DFT results

anti-CdCl2-type Cs2O, -0.75% biaxial strain parallel to (0001) by revPBE+D3(BJ) → mean atomic volume 33.6 Å^3/atom [expt.: unstrained Cs2O (R-3m): volume 33.10 Å³/atom (diffraction)]
Na3AsP2H18 (P-3m1) by PET-MAD-S 1.6 (machine-learned potential) → mean atomic volume 9.1 Å^3/atom
NdYFe2Al2 (Amm2) by DFT (PBE) → mean atomic volume 18.8 Å^3/atom
Na2TaNbO6 (R-3) by MACE-MPA-0+D3(BJ) (machine-learned potential) → mean atomic volume 12.0 Å^3/atom
WCoSi2 (P4/mmm) by MACE-MPA-0 (machine-learned potential) → mean atomic volume 12.1 Å^3/atom
orthorhombic BaTiO3 by DFT (PBE) → mean atomic volume 13.5 Å^3/atom [expt.: volume 12.87 Å³/atom (diffraction)]
LiZnSn2 (P-3m1) by DFT (PBEsol) → mean atomic volume 22.1 Å^3/atom
GeSi3O8 (P321), P321 order with 12% unlike pairs by rigid-ion Morse (force field) → mean atomic volume 17.5 Å^3/atom
ordered Ge0.5625Si0.4375 (Pm), +1.2% biaxial strain parallel to (100) by CHGNet 0.3.0 (machine-learned potential) → mean atomic volume 22.5 Å^3/atom
Li4Au2PbSn (R3m) by MACE-MPA-0 (machine-learned potential) → mean atomic volume 18.1 Å^3/atom
Cs2LiGaBr6 (P4/mmm) by SevenNet-l3i5 (machine-learned potential) → mean atomic volume 33.9 Å^3/atom
HfTi6N7 (I4/mmm) by DFT (PBEsol) → mean atomic volume 9.7 Å^3/atom
Al3NP2 (P3m1), -1.5% biaxial strain parallel to (0001) by DFT (PBE) → mean atomic volume 16.8 Å^3/atom
La3Ga2Al2Cl (Cm), +1.6% strain applied along the [010] axis by DFT (PBEsol) → mean atomic volume 23.8 Å^3/atom
Al3NPAs (P3m1) by PET-MAD-S 1.6 (machine-learned potential) → mean atomic volume 17.6 Å^3/atom
ordered Ge0.25Si0.75 (P3m1), -2% biaxial strain parallel to (10-10) by DFT (PBE) → mean atomic volume 20.6 Å^3/atom
MoReS2Se2 (P-6m2), +1% strain applied along the [1-100] axis by PBE+D3(BJ) → mean atomic volume 18.1 Å^3/atom
ZrGe2SiTe8 (C2/m) by DFT (LDA) → mean atomic volume 28.1 Å^3/atom
cubic perovskite YRh3B by DFT (LDA) → mean atomic volume 14.0 Å^3/atom [expt.: volume 14.44 Å³/atom (diffraction)]
PbSbCl (P3m1) by DFT (PBEsol) → mean atomic volume 31.2 Å^3/atom
Nb2CAs MAX phase (P6_3/mmc), -1.2% biaxial strain parallel to (0001) by PET-OMat-S (machine-learned potential) → mean atomic volume 14.4 Å^3/atom
Cu15Al4 (P4/mmm) by PET-OMat-S (machine-learned potential) → mean atomic volume 12.6 Å^3/atom
SnSi2 (P3m1) by GFN1-xTB (tight binding) → mean atomic volume 25.2 Å^3/atom
Ca2ZnN2 (I4/mmm), +2.4% biaxial strain parallel to (001) by DFT (PBE) → mean atomic volume 17.0 Å^3/atom [expt.: unstrained Ca2ZnN2 (I4/mmm): volume 16.26 Å³/atom (diffraction)]